Computed values

SnSiGe2 in P63mc was studied in GFN1-xTB (tight binding), where its volume equals 26 A^3/atom.
NbReS2Se2 in P-6m2 (at 6 GPa) was studied in PBE+D3(BJ), where its cell parameter a equals 3.239 Å, its unit-cell edge length c equals 11.51 Å, its crystal density equals 7.962 g cm⁻³ and its average nearest-neighbor distance equals 2.469 Å.
Within HSE06@PBE, BaPbZr2O6 in Cmmm is found to have a calculated electronic band gap of 4.5 eV.
Within rev-vdW-DF2, AlB7N8 in Imm2, no. 44 is found to have a volume of 10 A^3/atom.
Experiment gives unstrained Li2SrGeS4 (I-42m) a volume of 20.73 Å³/atom (293 K, diffraction). Within PBE+D3, Li2SrGeS4 in I-42m (-1.6% biaxial strain in the (001) plane) is found to have a volume of 21 A^3/atom.
Within GW (G0W0@PBE), HfSiO4 in I-4m2, no. 119 (-0.75% (001) biaxial strain) is found to have a calculated lowest direct bandgap of 6.198 eV.
NbZrN2 in I4_1/amd, no. 141 (+3% (001) biaxial strain) was studied in PET-OMAD-S (machine-learned potential), where its strain-induced change in total energy equals 35.25 meV per atom and its mean in-plane normal stress in the tension-positive convention equals 15.79 GPa.
Na6AsPS4Se4 in P1, no. 1 was studied in DFT (PBEsol), where its cell parameter a equals 7.091 Å, its b lattice parameter equals 7.121 Å, its unit-cell edge length c equals 7.158 Å, its crystal density equals 3.163 g cm⁻³, its average nearest-neighbor distance equals 2.448 Å and its shortest bond length from S to its first coordination sphere equals 2.055 Å.
In the lab, unstrained WSe2 (P63/mmc) shows a volume of 20.26 Å³/atom (diffraction). Within PBE+D3(BJ), 2H-WSe2 (+1% (0001) biaxial strain) is found to have a volume of 20 A^3/atom.
Within MACE-MPA-0 (machine-learned potential), AlZnScO4 in R3m, no. 160 (-3% (0001) biaxial strain) is found to have a volume of 11 A^3/atom.
α-Hf (uniaxial strain ∥ [11-20]: -1%) was studied in DFT (PBE), where its electronic DOS in a window of about ±0.2 eV centered on the Fermi energy equals 0.799 states/eV per atom, its Fermi-surface average of v_F equals 3.935 10⁵ m/s, its strain-induced change in total energy equals 1.093 meV per atom and its σ (uniaxial, tension positive) equals -1.483 GPa.
Within LAK, Pb2ZrRuO6 in P4/mmm (remark: doubtful) is found to have a net magnetization of 0.2 Bohr magnetons per atom.
Ge3Si in P-4m2, no. 115 was studied in vdW-DF (remark: without LO-TO splitting), where its highest optical phonon frequency at Γ equals 359 cm^-1.
Within rigid-ion Morse (force field), Zr2GeSiO8 in I-4, no. 82 (uniaxial strain ∥ [100]: -2%) is found to have a strain-induced change in total energy of 4.817 meV per atom and a σ (uniaxial, tension positive) of -7.441 GPa.
As measured, unstrained HgCu2I4 (I-42m) has a = 6.092, c = 12.243 Å (diffraction). As measured, unstrained HgCu2I4 (tetragonal (red), I-42m) has a density of 6.116 g/cm³. Within DFT (r2SCAN), β-HgCu2I4 in I-42m, no. 121 (-2.4% (100) biaxial strain) is found to have a unit-cell edge length c of 12.32 Å, a crystal density of 6.062 g cm⁻³, an average nearest-neighbor distance of 2.641 Å, a shortest bond length from I to its first coordination sphere of 2.607 Å, a longest center-to-vertex distance in the I coordination polyhedron of 2.842 Å and a lattice strain perpendicular to the (100) planes of 2.756 %.
Within DFT (PBEsol), a freestanding sheet of TlLuAsCl is found to have a calculated electronic band gap of 1.7 eV.
Within DFT (r2SCAN), TaW in P3m1 is found to have a crystal density of 17.36 g cm⁻³, an average nearest-neighbor distance of 2.743 Å, a cell parameter a of 3.050 Å, a unit-cell edge length c of 13.00 Å and a mean Ta-site bond distance (CN = 12) of 2.940 Å.
CuZr in Pm-3m was studied in revPBE, where its formation energy from the elements equals -0.1 eV atom⁻¹.
Within DFT (r2SCAN), Ti3SiO4 in Imm2 is found to have an electronic DOS in a window of about ±0.2 eV centered on the Fermi energy of 0.362 states/eV per atom.
InAlSb2 in Pmn21 (+1.5% biaxial strain in the (100) plane, other dimensions held) was studied in DFT (PBE), where its strain-induced change in total energy equals 4.261 meV per atom and its mean in-plane normal stress in the tension-positive convention equals 1.272 GPa.
Within DFT (PBE), a freestanding sheet of SnPbCl4 (uniaxially strained by +1% along a shortest lattice vector) is found to have an EA of 4.4 eV.
TaWSSe3 in P3m1, no. 156 was studied in DFT (r2SCAN) (remark: doubtful: it includes the strain energy of another functional's geometry), where its formation energy from the elements equals -0.8 eV atom⁻¹.
Within DFT (PBEsol), MgMnTe2 in R3m (remark: not the ground state) is found to have a net magnetization of 1.2 Bohr magnetons per atom.
Ti4ZnSiC2 in P-6m2 was studied in DFT (PBE), where its formation energy from the elements equals -0.7 eV atom⁻¹.
Al5YN6 in P3m1, no. 156 (+4.5% (11-20) biaxial strain) was studied in DFT (PBE), where its CBM effective mass equals 0.31 m₀.
Within DFT (PBEsol), Hg2Pb2S3Se in P3m1, no. 156 is found to have a crystal density of 6.744 g cm⁻³, an average nearest-neighbor distance of 2.663 Å, a cell parameter a of 4.266 Å, a unit-cell edge length c of 15.47 Å and a mean Hg-site bond distance (CN = 4) of 2.599 Å.
NbZrBaKO6 in F-43m, no. 216 (+1.6% (001) biaxial strain, out-of-plane dimension fixed) was studied in DFT (PBEsol), where its average nearest-neighbor distance equals 2.200 Å, its shortest bond length from Ba to its first coordination sphere equals 2.916 Å and its longest center-to-vertex distance in the Ba coordination polyhedron equals 2.939 Å.
AlScY6N8 in C2/m, no. 12 (uniaxial strain ∥ [001]: -1%) was studied in DFT (PBEsol), where its longest center-to-vertex distance in the Al coordination polyhedron equals 2.261 Å and its mean ε_trans equals 0.240 %.
SnZrSr2O6 in I4/m, no. 87 (+1.5% (001) biaxial strain) was studied in DFT (r2SCAN) (remark: doubtful), where its hole conductivity effective mass (directional harmonic mean) equals 2.117 m₀.
Al2Ga3P5 in R3m, no. 160 was studied in DFT (PBEsol), where its CBM effective mass equals 0.36 m₀.
In the lab, Se (P3121) shows a band gap of 1.74 eV (hexagonal, 300 K, direct). trigonal Se was studied in r2SCAN+SOC, where its calculated electronic band gap equals 1.2 eV.
TiTaAl4 in Amm2 was studied in PET-MAD-S 1.6 (machine-learned potential) (remark: without LO-TO splitting), where its highest optical phonon frequency at Γ equals 363 cm^-1.